{"formula": "monoclinic Ga4AsSb3", "sg": "Cm, no. 8", "xc": "HSE", "cell length a [Å]": 14.77, "cell parameter along the b axis [Å]": 8.527, "cell length c [Å]": 7.369, "lattice angle β of the conventional cell [deg]": 109.5}
{"formula": "Ba5Ta4O15", "sg": "P-3m1", "case": "Gd substituting for Ba (site 1 of 3), 1 in 5", "xc": "HSE", "remark": "doubtful", "maximum site-projected spin moment [μ_B]": 6.981}
{"formula": "monoclinic KLiMgO2", "sg": "C2/m, no. 12", "case": "neutral V(O) defect (5-fold site), 30 atoms per supercell, pure elements as reference", "xc": "HSE", "remark": "doubtful: it includes the strain energy of another functional's geometry", "ΔE_f [eV]": 6.55}
{"formula": "NbAuAl", "sg": "P-6m2", "xc": "SevenNet-l3i5 (machine-learned potential)", "enthalpy of formation [eV atom⁻¹]": -0.30}
{"formula": "rhombohedral In5Ga2As7", "sg": "R3m, no. 160", "xc": "r²SCAN", "enthalpy of formation [eV atom⁻¹]": -0.38}
{"formula": "SrPbAl2O6", "sg": "Fm-3m", "xc": "MACE-MPA-0 (machine-learned potential)", "bulk modulus B [GPa]": 129}
{"formula": "tetragonal Pd14InSb", "sg": "P4/mmm, no. 123", "case": "neutral V(Pd) defect (site 4 of 5), 32 atoms per supercell", "xc": "r²SCAN", "mean radial displacement of the defect's first coordination shell (positive outward) [Å]": -0.033, "maximum displacement of a host atom from its unrelaxed position [Å]": 0.046}
{"formula": "trigonal Nb2C", "sg": "P-3m1, no. 164", "case": "Zr(Nb) defect, 1-in-18 replacement", "xc": "HSE", "remark": "doubtful: it includes the strain energy of another functional's geometry", "substitutional energy [eV]": 0.11}
{"formula": "tetragonal Mg8Bi", "sg": "I4/mmm, no. 139", "xc": "PET-OMat-S (machine-learned potential)", "bulk modulus B [GPa]": 40}
{"formula": "monoclinic Zr2Ni2Si3", "sg": "P2_1/m, no. 11", "case": "Ti(Zr) defect (9-fold site), 1-in-8 replacement", "xc": "GGA-PBEsol", "electronic DOS in a window of about ±0.4 eV centered on the Fermi energy [states/eV per atom]": 0.489}
{"formula": "cubic Li2CaGe", "sg": "Fm-3m, no. 225", "xc": "HSE", "calculated widest DOS gap near the Fermi level E_F [eV]": 0.313, "calculated E_LUMO − E_HOMO [eV]": 0.313}
{"formula": "Be2HgZn3S6", "sg": "C2", "xc": "PET-MAD-S 1.6+D3(BJ) (machine-learned potential)", "enthalpy of formation [eV atom⁻¹]": -0.99}
{"formula": "tetragonal WPtAu", "sg": "P4/nmm, no. 129", "case": "(100) facet, 9.7-Å-thick slab", "xc": "GGA-PBEsol", "electronic DOS in a window of about ±0.2 eV centered on the Fermi energy [states/eV per atom]": 0.578}
{"formula": "trigonal Mg6Pd2Cu", "sg": "P-3m1, no. 164", "case": "Au(Cu) defect, 1-in-4 replacement", "xc": "HSE", "electronic DOS in a window of about ±0.4 eV centered on the Fermi energy [states/eV per atom]": 0.280}
{"formula": "hexagonal GeI2", "sg": "P6_3mc, no. 186", "case": "nanosheet, 4-layer slab", "xc": "HSEsol", "calculated band gap [eV]": 2.57, "expt.": "bulk GeI2 (P-3m1): band gap = 2.59 eV (optical measurement)"}
{"formula": "monoclinic Ti4Si5Ge3", "sg": "Cm, no. 8", "xc": "r²SCAN", "bulk modulus B [GPa]": 128}
{"formula": "orthorhombic FeVO4", "sg": "Imma, no. 74", "xc": "CAM-B3LYP", "calculated widest DOS gap near the Fermi level E_F [eV]": 5.204, "calculated E_LUMO − E_HOMO [eV]": 5.204, "maximum site-projected spin moment [μ_B]": 4.120, "expt.": "FeVO4 (P-1): optical gap = 2.1 eV, ordered moment = 4.51 μB (for Fe, the largest of three sites, along the ellipse's major axis, at 2 K, by neutron diffraction)"}
{"formula": "monoclinic Cs2ZrCl4Br2", "sg": "C2/m, no. 12", "case": "neutral V(Cs) defect, 36 atoms per supercell, pure elements as reference", "xc": "r²SCAN+rVV10", "ΔE_f [eV]": 6.10}
{"formula": "tetragonal Ni8In2Bi", "sg": "P4/mmm, no. 123", "case": "neutral V(In) defect, 44 atoms per supercell", "xc": "r²SCAN+rVV10", "electronic DOS in a window of about ±0.4 eV centered on the Fermi energy [states/eV per atom]": 0.757, "spin polarization ratio near the Fermi energy [%]": -32.92, "total spin moment per cell [μ_B]": 6.742, "maximum site-projected spin moment [μ_B]": 0.528}
{"formula": "tetragonal Al2BP2As", "sg": "I-4m2, no. 119", "case": "(100) facet, 7.3-Å-thick slab", "xc": "r²SCAN", "CBM depth below vacuum [eV]": 4.74}
{"formula": "tetragonal Mg3La4Y", "sg": "P4/mmm, no. 123", "case": "(110) facet, 8.2-Å-thick slab", "xc": "HSE", "remark": "doubtful: it includes the strain energy of another functional's geometry", "surface formation energy [J/m2]": 0.81}
{"formula": "orthorhombic Y2AgCu4Ga3", "sg": "C222, no. 21", "case": "Sn(Ga) defect (4-fold site), 1-in-9 replacement", "xc": "r²SCAN", "substitutional energy [eV]": -0.06}
{"formula": "cubic SiGeC4N8", "sg": "P-43m, no. 215", "xc": "MACE-MPA-0 (machine-learned potential)", "enthalpy of formation [eV atom⁻¹]": -0.05}
{"formula": "orthorhombic Au3In4Sb2", "sg": "Immm, no. 71", "case": "(010) facet, 9.4-Å-thick slab", "xc": "optB88-vdW", "work function [eV]": 4.39}
{"formula": "tetragonal BaZnBiSb", "sg": "I4/mmm, no. 139", "xc": "r²SCAN", "elastic stiffness constant C33 [GPa]": 50.70, "elastic stiffness constant C44 [GPa]": 21.40, "isotropic Poisson ratio (VRH)": 0.261, "isotropic aggregate V_P [km/s]": 3.113, "transverse sound velocity v_t of the polycrystalline aggregate [km/s]": 1.771, "Debye temperature derived from elastic moduli [K]": 185.8}
{"formula": "monoclinic Cd2ZnS2Te", "sg": "Cm, no. 8", "case": "(010) facet, 8.3-Å-thick slab", "xc": "DFT-LDA", "ionization potential (IP) [eV]": 5.88}
{"formula": "orthorhombic KNaPdSe2", "sg": "Cmc2_1, no. 36", "case": "(110) facet, 7.1-Å-thick slab", "xc": "HSE", "remark": "doubtful: it includes the strain energy of another functional's geometry", "surface formation energy [J/m2]": 0.74}
{"formula": "Mg14NiSn", "sg": "P-6m2", "case": "neutral Mg vacancy (next to 10 Mg and 2 Sn), 32-atom cell", "xc": "r²SCAN", "electronic DOS in a window of about ±0.4 eV centered on the Fermi energy [states/eV per atom]": 0.373}
{"formula": "rhombohedral RbK2BiI6", "sg": "R3, no. 146", "xc": "HSE", "calculated widest DOS gap near the Fermi level E_F [eV]": 3.822, "calculated E_LUMO − E_HOMO [eV]": 3.822}
{"formula": "Ta4Cr3C7", "sg": "R3", "case": "F substituting for C (site 3 of 3), 7.14% F", "xc": "r²SCAN+rVV10", "electronic DOS in a window of about ±0.4 eV centered on the Fermi energy [states/eV per atom]": 0.254, "spin polarization ratio near the Fermi energy [%]": -0.51, "total spin moment per cell [μ_B]": 13.22, "maximum site-projected spin moment [μ_B]": 2.276}
{"formula": "tetragonal BSiGeAs", "sg": "P-4, no. 81", "xc": "r²SCAN", "cell length a [Å]": 5.166, "cell length c [Å]": 10.21, "density [g cm⁻³]": 4.547, "mean nearest-neighbor separation [Å]": 2.144, "average bond length from As to its 4 closest atoms [Å]": 2.427}
{"formula": "M-fergusonite LuNbO4", "case": "Pt(Lu) defect, 1-in-4 replacement", "xc": "mBEEF", "total spin moment per cell [μ_B]": 1, "maximum site-projected spin moment [μ_B]": 0.601}